When trigonal TeSe (P3121) is calculated with HSE06, the theoretical E_g is 1.02 eV. Measurements on Se0.5Te0.5 (alloy, P3121) find an optical gap of 0.75 eV (approximate, nominal composition, optical absorption).

We ran HSE06 on tetragonal CdBeTe2 (I-42d) and found that its theoretical E_g is 2.67 eV.

We ran HSE06 on tetragonal TlAgCd2Se4 (I-4) and found that its theoretical E_g is 0.57 eV.

When tetragonal Na2MgSbI (P4/nmm) is calculated with HSE06 with spin-orbit coupling, the theoretical E_g is 1.60 eV.

We ran HSE06 on H-lanthanum borate (P21/m) and found that its theoretical E_g is 6.24 eV.

We ran r2SCAN on inverse spinel magnesium orthotitanate (Imma) and found that its theoretical E_g is 3.13 eV.

When orthorhombic Li7BiSe2 (Ibam) is calculated with r²SCANh, the theoretical E_g is 2.10 eV.

We ran HSE06 on tetragonal AlTiTaO6 (P42nm) and found that its theoretical E_g is 3.67 eV.

When orthorhombic YMgTa2N5 (Cmcm) is calculated with HSE06, the theoretical E_g is 0.97 eV.

When hexagonal SrAgAs (P63/mmc) is calculated with r²SCANh, the theoretical E_g is 0.54 eV.

When tetragonal KGaPo2 (I4/mcm) is calculated with HSE06, the theoretical E_g is 0.97 eV.

When monoclinic Cu7TiTa7TcN16 (C2/m) is calculated with HSE06, the theoretical E_g is 1.19 eV.

When thortveitite-type lutetium pyrosilicate is calculated with G0W0 with spin-orbit coupling, the theoretical E_g is 7.49 eV. Experiment gives it an optical gap of 7.15 eV (10 K, exciton peak in synchrotron VUV luminescence excitation).

We ran HSE06 on rhombohedral Ac2ScGaO6 (R-3) and found that its theoretical E_g is 6.09 eV.

When monoclinic K5LaBi4Te10 (C2/m) is calculated with DD-RSH-CAM with spin-orbit coupling, the theoretical E_g is 1.42 eV.

When monoclinic K2InCr2HfSe8 (C2) is calculated with r2SCAN, the theoretical E_g is 0.00 eV.

We ran HSE06 on triclinic Y13HfGe7Se7 (P-1) and found that its theoretical E_g is 0.00 eV.

We ran HSE06 on orthorhombic Rb3Al2AsSe3 (Pnma) and found that its theoretical E_g is 2.57 eV.

We ran r²SCAN+U on trigonal Ni4Ta2O9 (P-3c1) and found that its theoretical E_g is 3.57 eV.

We ran DD-r²SCANH with spin-orbit coupling on monoclinic CuIn2VSe4 (C2) and found that its theoretical E_g is 0.73 eV.

We ran an optimally tuned hybrid with spin-orbit coupling on AgBiS2 (Fd-3m) and found that its theoretical E_g is 0.81 eV. When AgBiS2 (alloy, Fm-3m) is measured, the band gap is 0.79 eV (photothermal deflection spectroscopy).

When Rb2Sn2O3 (I213) is calculated with HSE06, the theoretical E_g is 2.04 eV.

We ran HSE06 on Ba2CuInO3Te (P4/nmm) and found that its theoretical E_g is 0.74 eV.

When orthorhombic Cs7LiPt4Br8Cl16 (Cmm2) is calculated with HSEsol, the theoretical E_g is 2.82 eV.